{"formula": "rhombohedral Ga2Al5P4As3", "sg": "R3m", "xc": "PET-OMat-S (machine-learned potential)", "volume [Å³ per atom]": 22.0}
{"formula": "tetragonal MgAg2SiTe4", "sg": "I-4", "xc": "WC", "formation energy [eV per atom]": -0.18}
{"formula": "Mg5S2Te3", "sg": "I-4m2", "xc": "hybrid DFT (HSE06)", "calculated band gap [eV]": 3.12}
{"formula": "cubic VInF3", "sg": "Pm-3m", "xc": "PBEsol+U", "volume [Å³ per atom]": 14.5}
{"formula": "monoclinic ordered ZrPtSTe1.5Se1.5", "sg": "Cm", "xc": "r2SCAN+D3(BJ)", "calculated band gap [eV]": 0.00}
{"formula": "Ga2Al2As3Sb", "sg": "Cmm2", "xc": "vdW-DF3-opt2", "calculated band gap [eV]": 0.40}
{"formula": "BaZnO2", "sg": "Cmcm", "case": "+1% biaxial strain in the (010) plane", "xc": "DFT (r2SCAN)", "volume [Å³ per atom]": 15.7, "experiment": "unstrained BaZnO2 (P3121): volume = 17.00 Å³/atom (diffraction)"}
{"formula": "cubic CsCaBr3", "case": "uniaxial strain ∥ [001]: +0.5%", "xc": "DFT-LDA", "calculated smallest direct gap [eV]": 4.412}
{"formula": "monoclinic Li2LaAlTe4", "sg": "P2/m", "xc": "AM05", "formation energy [eV per atom]": -0.93}
{"formula": "tetragonal BaAgO2", "sg": "P4/mmm", "xc": "r2SCAN+D4", "formation energy [eV per atom]": -1.65}
{"formula": "monoclinic BaSrH3Cl", "sg": "C2/m", "xc": "PET-OMat-S (machine-learned potential)", "bulk modulus [GPa]": 33}
{"formula": "rhombohedral B7P3As2Sb2", "sg": "R3m", "xc": "DFT (r2SCAN)", "hole mass (harmonic mean over directions) [m_e]": 0.332}
{"formula": "rhombohedral PdPtBr6", "sg": "R-3", "case": "lattice parameters set to NiPtBr6 values", "xc": "DFT (r2SCAN)", "remark": "doubtful: a missing or small moment may come from starting with too little spin, or none", "lowest optical phonon at the zone centre (negative if imaginary) [cm⁻¹]": 58.84}
{"formula": "ZnAl3", "sg": "I4/mmm", "xc": "SevenNet-0 (machine-learned potential)", "remark": "without LO-TO splitting", "highest zone-center phonon [cm⁻¹]": 220}
{"formula": "tetragonal LaRh2Si2C", "sg": "I4/mmm", "xc": "DFT (r2SCAN)", "volume [Å³ per atom]": 16.2}
{"formula": "rock-salt BaTe", "case": "under an applied pressure of 0.5 GPa", "xc": "DFT (PBEsol)", "volume [Å³ per atom]": 41.4, "experiment": "BaTe (Fm-3m) at ambient pressure: volume = 42.62 Å³/atom (diffraction)"}
{"formula": "monoclinic Cd2Mg4SOTe4", "sg": "C2", "xc": "AK13", "mean electronic relative permittivity": 4.785, "long-wavelength refractive index (mean over directions)": 2.188}
{"formula": "cubic ZrCr2", "sg": "Fd-3m", "case": "lattice parameters set to TaCr2 values", "xc": "DFT (r2SCAN)", "magnetic moment [μB per atom]": 0.00}
{"formula": "tetragonal Cu2Bi2O2SSe", "sg": "P4mm", "xc": "rVV10", "electron effective mass [electron masses]": 0.20}
{"formula": "trigonal ordered MnSe0.125Te0.875", "sg": "P3m1", "xc": "hybrid DFT (HSE06)", "remark": "not the ground state; without LO-TO splitting", "highest zone-center phonon [cm⁻¹]": 229}
{"formula": "orthorhombic Sn3PbSi2", "sg": "Imm2", "case": "(100) biaxial strain, ε = +3.6%", "xc": "PET-OMat-S (machine-learned potential)", "remark": "without LO-TO splitting", "highest zone-center phonon [cm⁻¹]": 304}
{"formula": "monoclinic YAlI4", "sg": "C2/m", "case": "lattice parameters set to YGaI4 values", "xc": "hybrid DFT (HSE06)", "calculated smallest direct gap [eV]": 1.119}
{"formula": "orthorhombic Mo4Cu3Pt", "sg": "Fmm2", "xc": "SevenNet-l3i5 (machine-learned potential)", "remark": "without LO-TO splitting", "highest zone-center phonon [cm⁻¹]": 232}
{"formula": "hexagonal Ni3In", "sg": "P6_3/mmc", "case": "(11-20) biaxial strain, ε = +4.5%", "xc": "DFT (PBEsol)", "volume [Å³ per atom]": 13.2}